First-principles data

crystal & space group & system & method & remark & result & experimental value \\
\hline
rhombohedral SrTiF$_{6}$ & R-3m, rhombohedral & - & AFQMC on cohesion (against r²SCAN) & - & cohesive energy correction ΔE$_{coh}$ from AFQMC -0.13 eV atom⁻¹ & - \\
triclinic Re$_{3}$Se$_{4}$F & P-1, triclinic & - & hybrid DFT (HSE06) & - & theoretical band-gap energy 1.8 eV & - \\
monoclinic CsLiMg$_{3}$Co$_{8}$Si$_{16}$O$_{40}$F$_{8}$ & C2, monoclinic & - & r²SCAN+U+rVV10 & - & ρ$_{calc}$ 3.26 g/cm³; formation energy ΔE$_{cp}$ relative to the most competing phases 9 meV per atom & - \\
Nb8Fe7IrSb8 & R3m & - & DFT (r2SCAN) & - & modulus of elasticity in shear 61 GPa; E-modulus 160 GPa & - \\
TlBiSe2 & R-3m & - & r²SCAN+rVV10 & - & bulk modulus 43 GPa & bulk modulus 35.1 GPa (powder, equation of state under pressure) \\
triclinic GaHF$_{4}$ & P-1, triclinic & - & r²SCAN+rVV10 & - & ρ$_{calc}$ 4.01 g/cm³; formation energy ΔE$_{cp}$ relative to the most competing phases 6 meV per atom; E$_{coh}$ per atom 4.00 eV atom⁻¹ & - \\
monoclinic Cu$_{2}$O(SeO$_{4}$) & C2/c, monoclinic & - & r²SCAN+U & - & maximum atomic magnetic moment μ$_{max}$ 0.69 μ_B; volume magnetization μ$_{0M}$ 0.00 T; energetic preference for ferromagnetism over the lowest-lying alternative ordering -10 meV per magnetic atom & - \\
B2O3 & Pbcn & (010) surface & DFT (r2SCAN) & - & specific surface energy 0.6 J/m2 & B2O3 (phase not stated): mean surface energy 0.096 J/m² (solid) \\
triclinic Ba$_{2}$NiAlN$_{3}$ & P-1, triclinic & - & DFT (r2SCAN) & - & maximum atomic magnetic moment μ$_{max}$ 0.86 μ_B; volume magnetization μ$_{0M}$ 0.01 T; absolute value of the spin polarization at E$_{F}$ 31 % & - \\
cubic In$_{7}$Si & Fm-3m, cubic & - & DFT (r2SCAN) & - & magnetization M 0.0 μB per atom & - \\
rhombohedral V$_{3}$Mn$_{3}$RuGa & R-3m, rhombohedral & - & DFT (r2SCAN) & - & maximum atomic magnetic moment μ$_{max}$ 2.98 μ_B; volume magnetization μ$_{0M}$ 0.32 T; absolute value of the spin polarization at E$_{F}$ 15 % & - \\
orthorhombic ordered Sn$_{0.5}$Ge$_{0.5}$ & Pnnm, orthorhombic & - & HSE06 with spin-orbit coupling & - & HSE06+SOC band gap 0.00 eV; E$_{inv}$ (HSE06, negative for inverted bands) -0.29 eV & - \\
KTmAgO2 & P21/m & - & DFT (r2SCAN) & - & ρ$_{calc}$ 7.17 g/cm³; formation energy ΔE$_{cp}$ relative to the most competing phases 81 meV per atom; DOS at E$_{F}$ 0.06 per eV per atom & - \\
tetragonal ZnGa$_{2}$S$_{4}$ & P-42m, tetragonal & - & the RPA on two polymorphs & - & RPA correction to ΔE relative to the starting polymorph 0.0 meV per atom; E$_{RPA}$ − E$_{RPA}$(start) 0.0 meV per atom & - \\
tetragonal MnAl$_{3}$ & I4/mmm, tetragonal & - & DFT (r2SCAN) & - & magnetization M 0.0 μB per atom & - \\
Sr$_{2}$ErRuO$_{6}$ double perovskite & - & (11-1) facet & DFT (r2SCAN) & - & specific surface energy 1.2 J/m2 & - \\
Zr2TiN2 & C2/m & (20-1) surface & DFT (r2SCAN) & - & vacuum work function 3.0 eV & - \\
orthorhombic BiNi$_{2}$ScO$_{6}$ & Pmc2$_{1}$, orthorhombic & - & r²SCAN+DMFT at 600 K, paramagnetic & - & largest unscreened (instantaneous) local moment along one axis within DMFT 1.43 μ_B; largest PM-state long-lived site magnetic moment along one axis calculated with DMFT 0.77 μ_B; PM-phase electronic gap within DMFT 0.0 eV & - \\
orthorhombic NbSeO$_{4}$ & Pnma, orthorhombic & - & HSE06+D3 & - & E$_{f}$ -1.8 eV atom⁻¹ & - \\
trigonal SrAl$_{3}$Ge$_{2}$ & P-3m1, trigonal & - & DFT (r2SCAN) & - & ρ$_{calc}$ 4.15 g/cm³; formation energy ΔE$_{cp}$ relative to the most competing phases 176 meV per atom; E$_{coh}$ per atom 3.62 eV atom⁻¹; DOS at E$_{F}$ 0.33 per eV per atom & - \\
cubic BaTcO$_{3}$ & Pm-3m, cubic & double counting: following, bands: r2scan, kelvin: 600 & r²SCAN+DMFT at 600 K, paramagnetic & - & DMFT persistent local moment 2.48 μ_B; DMFT instantaneous local magnetic moment 2.74 μ_B & - \\
trigonal Al$_{3}$C & P-3, trigonal & - & DFT (r2SCAN) & - & magnetization M 0.0 μB per atom & - \\
monoclinic Pt$_{2}$SiAs & P2$_{1}$/m, monoclinic & - & DFT (r2SCAN) & - & ρ$_{calc}$ 11.95 g/cm³; formation energy ΔE$_{cp}$ relative to the most competing phases 163 meV per atom; E$_{coh}$ per atom 5.25 eV atom⁻¹; DOS at E$_{F}$ 0.37 per eV per atom & - \\
orthorhombic SnNb$_{2}$O$_{7}$ & Cmmm, orthorhombic & - & r²SCAN+rVV10 & - & magnetization M 0.0 μB per atom & - \\
triclinic Cu$_{2}$RuO$_{6}$ & P1, triclinic & - & DFT (r2SCAN) & - & maximum atomic magnetic moment μ$_{max}$ 1.02 μ_B; volume magnetization μ$_{0M}$ 0.00 T; absolute value of the spin polarization at E$_{F}$ 6 % & - \\
tetragonal Ni$_{2}$Pd$_{7}$Sb & P4/nmm, tetragonal & - & DFT (r2SCAN) & the magnetic order is undecided & magnetization M 0.3 μB per atom & - \\
orthorhombic K$_{2}$TlBi$_{2}$F$_{10}$ & Pmmm, orthorhombic & - & hybrid DFT (HSE06) & - & theoretical direct gap E$_{g}$^dir 3.13 eV; theoretical band gap with SOC 2.61 eV & - \\
tetragonal CoTi$_{2}$N$_{2}$ & P4/nmm, tetragonal & - & DFT (r2SCAN) & - & E$_{f}$ -1.5 eV atom⁻¹ & - \\
Mn2Pd & I4/mmm & - & DFT (r2SCAN) & - & ρ$_{calc}$ 8.05 g/cm³; E$_{coh}$ per atom 3.86 eV atom⁻¹; DOS at E$_{F}$ 0.67 per eV per atom & - \\
SrHoCuFeO5 & P4mm & - & r²SCAN+U & - & bulk modulus 132 GPa & - \\
monoclinic SrCa$_{2}$In$_{2}$N$_{4}$ & Cm, monoclinic & - & DFT (r2SCAN) & - & maximum atomic magnetic moment μ$_{max}$ 0.25 μ_B; volume magnetization μ$_{0M}$ 0.00 T; absolute value of the spin polarization at E$_{F}$ 0.00 %; energetic preference for ferromagnetism over the lowest-lying alternative ordering -38 meV per magnetic atom & - \\
orthorhombic Co$_{2}$Pd$_{14}$S$_{7}$ & Fmm2, orthorhombic & (131) facet & DFT-PBEsol & - & specific surface energy 1.2 J/m2 & - \\